Computed values

## MgCu2-type CaAl2
PBE0 results
elastic constant C33: 121 GPa
elastic constant C44: 38.2 GPa
elastic constant C66: 38.2 GPa

## cubic barium fluoride
AM05 results
elastic constant C33: 91.1 GPa
elastic constant C44: 24.5 GPa
elastic constant C66: 24.5 GPa
experiment: C44 = 25.35 GPa (cubic, single crystal, 298 K)

## samarium scandate (Pnma, No. 62)
optB88-vdW results
elastic constant C33: 283 GPa
elastic constant C44: 84.8 GPa
elastic constant C66: 104 GPa

## pyrite-type platinum diarsenide
rVV10 results
elastic constant C33: 263 GPa
elastic constant C44: 60.8 GPa
elastic constant C66: 60.8 GPa

## Cs2W3O9(TeO3) (P63, No. 173)
r2SCAN results
elastic constant C33: 49.7 GPa
elastic constant C44: 19.2 GPa
elastic constant C66: 46.7 GPa

## ruthenium
r2SCAN results
elastic constant C33: 694 GPa
elastic constant C44: 198 GPa
elastic constant C66: 205 GPa
experiment: C33 = 624 GPa, C44 = 181 GPa, C66 = 187.4 GPa (hexagonal, single crystal, 298 K)

## rock-salt rubidium bromide
optB88-vdW results
elastic constant C33: 39.8 GPa
elastic constant C44: 3.5 GPa
elastic constant C66: 3.5 GPa
experiment: C44 = 3.83 GPa (rocksalt)

## Nb2AlC MAX phase
PBE results
elastic constant C33: 292 GPa
elastic constant C44: 139 GPa
elastic constant C66: 111 GPa

## titanium nickel oxide Ti4Ni2O (Fd-3m, No. 227)
revPBE results
elastic constant C33: 260 GPa
elastic constant C44: 69.4 GPa
elastic constant C66: 69.4 GPa

## tetragonal thallium indium diselenide
BEEF-vdW results
elastic constant C33: 66.3 GPa
elastic constant C44: 9.1 GPa
elastic constant C66: 8.6 GPa
experiment: C33 = 83.54 GPa (single crystal, ultrasonic pulse-echo overlap), C44 = 11.88 GPa (single crystal, ultrasonic pulse-echo overlap), C66 = 11.24 GPa (single crystal, ultrasonic pulse-echo overlap)

## titanium aluminum nitride Ti2AlN (P63/mmc, No. 194)
SCAN results
elastic constant C33: 306 GPa
elastic constant C44: 138 GPa
elastic constant C66: 135 GPa

## bismuth titanium oxide Bi12TiO20 (I23, No. 197)
revTPSS results
elastic constant C33: 123 GPa
elastic constant C44: 25.2 GPa
elastic constant C66: 25.2 GPa
experiment: C44 = 25 GPa (295 K, piezoelectric resonance)